Calculated properties

crystal  space group  system  functional  result  measured
PbHfF7  Pm, monoclinic  -  HSE06  calculated band gap 2.15 eV  -
CeMoC2  Pnma, orthorhombic  -  r²SCAN  shear modulus 112.6 GPa; Young's modulus 287 GPa  -
LuCuS2  R-3m, rhombohedral  -  r²SCAN with spin-orbit coupling  spin splitting at the valence edge in r2SCAN 0.000 meV; Rashba coefficient of the valence edge in r2SCAN 0.00 eV Å; spin splitting at the conduction edge in r2SCAN 0.000 meV; Rashba coefficient of the conduction edge in r2SCAN 0.00 eV Å; valley splitting of the valence edge in r2SCAN 0.000 meV  -
Fe3V5O12  P1, triclinic  -  r²SCAN+U  density 5.03 g/cm³; energy above competing phases 6 meV/atom  -
Ni(OH)3·H2O  Pc  -  r²SCAN+U+rVV10  largest atomic moment 1.06 μB; magnetisation 0.18 T; lead of parallel spins over the best other order 3 meV per magnetic atom  -
BaNdRu2O6  P4/mmm, tetragonal  -  PBE  formation energy -1.84 eV per atom  -
SrRhC2  Amm2  -  r²SCAN  density 5.73 g/cm³; energy above competing phases 27 meV/atom; cohesive energy 5.78 eV/atom; states at Fermi level 0.21 per eV per atom  -
Al3PS3  Pc, monoclinic  -  HSE06  calculated band gap 2.86 eV  -
CuFeO(PO4)  C2/c, monoclinic  -  r²SCAN+rVV10  largest atomic moment 3.90 μB; magnetisation 0.00 T; lead of parallel spins over the best other order -86 meV per magnetic atom  -
gadolinium orthoborate  Pnma, orthorhombic  -  PBE  largest atomic moment 6.82 μB; magnetisation 0.00 T; lead of parallel spins over the best other order -1 meV per magnetic atom  GdBO3 (C2/c): saturation moment per atom = 1.32 μB (powder, 2 K, magnetisation saturated in 9 T)
Li2SnTe2  P-3m1, trigonal  -  r²SCAN+rVV10  density 4.85 g/cm³; energy above competing phases 31 meV/atom; cohesive energy 3.13 eV/atom  -
NiThTe3  Cmcm, orthorhombic  -  r²SCAN  formation energy -0.89 eV per atom  -
LaBiOSe2  R-3m, rhombohedral  -  HSE06+D3  calculated band gap 1.50 eV  -
Pt3B2  P63/mmc, hexagonal  non-spin-polarized  r²SCAN  density 16.40 g/cm³; cohesive energy 6.08 eV/atom; states at Fermi level 0.14 per eV per atom  -
Re5Ru2B4  R-3m  -  r²SCAN  net magnetic moment 0.00 μB per atom  -
Ca5Se4I2  P-3m1, trigonal  -  r²SCAN+rVV10  volume 29.4 Å³ per atom  -